Calculated properties

| Compound | Symmetry | Case | Theory | Remark | Highest optical phonon frequency at Γ [cm-1] | expt. |
|---|---|---|---|---|---|---|
| YScLi₂S₄ | C2/m, No. 12 | - | MACE-MPA-0 (machine-learned potential) | without LO-TO splitting | 319 | - |
| GaAlSb2 | P-4m2 | - | DFT-PBEsol | without LO-TO splitting | 334 | - |
| BiBaLi | P6̄m2, No. 187 | - | DFT-PBEsol | without LO-TO splitting | 334 | - |
| ordered Cd₀.₇₅Zn₀.₂₅S | P3m1, No. 156 | in the Cd₃ZnSe₄ lattice | PET-OMat-S (machine-learned potential) | without LO-TO splitting | 256 | - |
| ordered Ge₀.₂₅Si₀.₇₅ | P3m1, No. 156 | - | DFT (r2SCAN) | without LO-TO splitting | 498 | Ge0.25Si0.75 (diamond-type random alloy, Fd-3m): highest zone-centre phonon = 502 cm⁻¹ (film, 300 K, Raman scattering) |
| magnesite (MgCO3) | R-3c | +1% biaxial strain in the (0001) plane | optB88-vdW | without LO-TO splitting | 1399 | unstrained MgCO3 (R-3c): highest zone-centre phonon = 1446 cm⁻¹ (single crystal, Raman) |
| Ga₃AsSb₂ | Imm2, No. 44 | - | PET-MAD-S 1.6 (machine-learned potential) | without LO-TO splitting | 251 | - |
| ZnMg₂O₃ | Immm, No. 71 | (010) plane strained biaxially by +1% | DFT-PBE | without LO-TO splitting | 473 | - |